| Formula | Space group | Case | Theory | Remark | Result | measured |
|---|---|---|---|---|---|---|
| Al₂Pt₂LaIn | P3̄m1, No. 164 | - | DFT (r2SCAN) | - | ρ 9.555 g/cm3; mean nearest-neighbour (NN) spacing 2.733 Å; cell length a 4.409 Å; unit cell dimension c 7.204 Å; mean distance between the indium site and the 12 closest atoms 2.912 Å | - |
| PbSbO₂Br | I4mm, No. 107 | - | DFT-PBEsol | - | theoretical minimum vertical band gap 2.232 eV | PbSbO2Br (alloy, I4/mmm): band gap = 2.67 eV (UV/Vis diffuse reflectance) |
| AlZnY₂ | Amm2, No. 38 | - | hybrid DFT (HSE06) | doubtful: it includes the strain energy of another functional's geometry | relative energy E_rel (reference: Fm3̄m structure) 37.31 meV atom⁻¹ | - |
| Cs3RbAu2P2 | Pm | +3% biaxial strain in the (001) plane | r2SCAN+SOC | - | volume 35.0 A^3/atom | - |